Computed values

With DFT (PBEsol), we obtain for delafossite CuAlO2 (R-3m) (+1% biaxial strain in the (10-10) plane) an atomic volume of 10.1 Å^3/atom. Experiment gives unstrained CuAlO2 (R-3m) a volume of 10.04 Å³/atom (diffraction).

With DFT-LDA, we obtain for cubic LiScAuIn (No. 216) a calculated electronic band gap of 0.32 eV.

With DFT (PBEsol), we obtain for orthorhombic LaAuZn2Si (No. 44) a calculated electronic band gap of 0.00 eV.

Calculations on tetragonal TiCuGeSi (No. 129) with SevenNet-l3i5 (machine-learned potential) yield a formation energy from the elements of -0.40 eV atom⁻¹.